When Ga (R-3m, No. 166) (at 2 GPa) is calculated with GGA-PBEsol (remark: without LO-TO splitting), the highest zone-center phonon frequency is 295 cm⁻¹. Experiment gives Ga (Cmce) at ambient pressure a highest zone-centre phonon of 246 cm⁻¹ (Raman scattering). We ran r²SCAN on CaIrSi₃ (I4mm, No. 107) (remark: without LO-TO splitting) and found that its highest zone-center phonon frequency is 380 cm⁻¹. We ran r²SCAN on AlGaInP₃ (P3m1, No. 156) (+0.5% biaxial strain in the (0001) plane) (remark: without LO-TO splitting) and found that its highest zone-center phonon frequency is 440 cm⁻¹. We ran HSEsol on AlIrRuTa (Pmmm, No. 47) (remark: without LO-TO splitting) and found that its highest zone-center phonon frequency is 326 cm⁻¹. We ran PET-MAD-S 1.6 (machine-learned potential) on Ti2NbCu6 (P6/mmm) (remark: without LO-TO splitting) and found that its highest zone-center phonon frequency is 270 cm⁻¹. When AlMnSn (I4mm, No. 107) is calculated with GGA-PBEsol (remark: without LO-TO splitting), the highest zone-center phonon frequency is 368 cm⁻¹. When AgCa₂Mg (Amm2, No. 38) is calculated with GGA-PBEsol (remark: without LO-TO splitting), the highest zone-center phonon frequency is 239 cm⁻¹. We ran PET-OMat-S (machine-learned potential) on Cr₈Mo (I4/mmm, No. 139) (remark: without LO-TO splitting) and found that its highest zone-center phonon frequency is 343 cm⁻¹.